First-principles data

formula; space group; system; method; remark; result; observed
Cu2HgSnTe4; I-42m; +2.4% uniaxial strain along [001]; PBEsol; -; atomic volume 29.7 Å^3/atom; -
cubic Ru₃As; #223; -; PBEsol+DMFT; -; calculated VBM–CBM gap 0.00 eV; -
ScNb2O6; P-1; -; PBEsol; -; formation energy per atom -2.98 eV/atom; -
tetragonal LaCoGa₆; #123; -; rev-vdW-DF2; -; formation energy per atom -0.43 eV/atom; -
trigonal Ag₈Li; #164; -; CHGNet 0.3.0 (machine-learned potential); -; atomic volume 17.7 Å^3/atom; -
triclinic MgGaF₅; #2; -; PET-MAD-S 1.6 (machine-learned potential); -; formation energy per atom -3.15 eV/atom; -
orthorhombic Al₆W₅Ru; #71; -; r2SCAN; -; N(E) within ~0.4 eV of EF 0.638 states/eV per atom; -
tetragonal SnSb₃; #139; -; PBEsol; -; atomic volume 28.5 Å^3/atom; -
tetragonal Bi₂O₂Se (bismuth oxyselenide); #139; uniaxial strain ∥ [100]: -2.4%, transverse dimensions constant; HLE17; -; electron effective mass m* 0.21 m₀; unstrained Bi2O2Se (body-centred tetragonal, I4/mmm): electron mass = 0.14 m_e (single crystal, in the basal plane, 10 K, ARPES)
monoclinic AgZn₂GaS₄; #5; -; r2SCAN; -; atomic volume 20.5 Å^3/atom; -
monoclinic Tl₂CuMnCl₆; #12; 120° spin spiral; PBEsol; -; magnetic moment 0.00 Bohr magnetons per atom; -
tetragonal Ni₂AuCuIn₈; #89; -; r2SCAN; -; "cell length a 6.645 Å; unit-cell edge length c 5.311 Å; ρ 9.180 g cm⁻³; mean NN distance 2.696 Å; minimum first-shell coordination distance d_min of Cu 2.655 Å; largest Cu–ligand distance in the first coordination shell 2.920 Å"; -
tetragonal TiFeN; #129; -; r2SCAN; -; magnetic moment 0.86 Bohr magnetons per atom; -
cubic Mn₃Si (trimanganese silicide); #223; keeping the Mo₃Si lattice; LAK; -; "N(E) within ~0.2 eV of EF 0.570 states/eV per atom; spin polarization ratio near the Fermi energy -63.07 %; highest spin moment of any atom 3.779 μ_B"; unstrained Mn3Si (DO3, Fm-3m): ordered moment = 1.7 μB (for Mn, B site, neutron diffraction)
MoV2Te4; C2/m; -; PET-OMat-S (machine-learned potential); -; B0 53 GPa; -
hexagonal ReTe₂ (rhenium ditelluride); #187; keeping the WTe₂ lattice; rev-vdW-DF2+SOC; doubtful; "N(E) within ~0.4 eV of EF 0.907 states/eV per atom; highest spin moment of any atom 0.130 μ_B; largest single-atom μ_orb (magnitude) 0.046 μ_B"; -
hexagonal Zr₅Ge₃; #193; at 12 gigapascals; MACE-MPA-0 (machine-learned potential); -; atomic volume 18.3 Å^3/atom; -
cubic YW₄Cu₃O₁₂; #204; -; optB88-vdW; doubtful: it includes the strain energy of another functional's geometry; formation energy per atom -1.93 eV/atom; -
trigonal K₂TiN₂; #164; -; r2SCAN+SOC; -; N(E) within ~0.2 eV of EF 0.455 states/eV per atom; -
orthorhombic CO₂ (carbon dioxide); #60; -; HISS; doubtful; hole effective mass (harmonic mean over directions) 3.283 m₀; -
tetragonal UBiTe; #129; +2% (001) biaxial strain; HISS; -; highest spin moment of any atom 2.790 μ_B; -
Cu3Sn; P63/mmc; +1.2% biaxial strain in the (11-20) plane; r2SCAN; -; atomic volume 14.2 Å^3/atom; unstrained Cu3Sn (Cmcm): volume = 14.28 Å³/atom (293 K, diffraction)
TeBr4; I41/amd; -; rSCAN; -; electron effective mass m* 1.08 m₀; -
orthorhombic ordered In₀.₄Al₀.₆P₀.₈Sb₀.₂; #44; -; r2SCAN; -; "ρ 3.829 g cm⁻³; mean NN distance 2.425 Å; cell length a 4.083 Å; lattice constant b 20.40 Å; unit-cell edge length c 5.791 Å; mean distance d_avg of the 4 nearest atoms from the P site 2.473 Å"; -
trigonal AgAuNiSn; #156; at 10 gigapascals; LDA; -; N(E) within ~0.2 eV of EF 0.393 states/eV per atom; -
tetragonal Ba₂Pt₂Pd₂P₃; #119; -; HSE06; -; calculated VBM–CBM gap 0.00 eV; -
Ca5Au4Mg; P4/mmm; +2.4% uniaxial strain along [001], other dimensions held; PBEsol; -; "N(E) within ~0.2 eV of EF 0.692 states/eV per atom; E(ε) − E(0) 2.169 meV/atom; applied uniaxial stress (σ > 0 for tension) 1.195 GPa"; -
Pb2ZrSnO6; Pmm2; -; PBEsol; without LO-TO splitting; highest phonon wavenumber at q = 0 (without LO–TO splitting) 752 1/cm; -
monoclinic ZrTaCoNi₃; #8; 33% unlike-species pairs, Cm ordering; r2SCAN; -; "N(E) within ~0.4 eV of EF 1.008 states/eV per atom; ΔE relative to the R3m configuration -4.355 meV/atom"; -
tetragonal Rh₂CuAl₃; #123; -; HSE06; -; calculated VBM–CBM gap 0.00 eV; -
C6H11F6N2P; P21/c; at 2 GPa; HSE06+D3(BJ); -; electron effective mass m* 3.16 m₀; -
CoFe; Cmme; +3.38% shear strain between [010] and [100]; LDA; -; magnetic moment 2.02 Bohr magnetons per atom; unstrained Fe0.5Co0.5 (Pm-3m): saturation moment per atom = 2.42 μB (magnetization)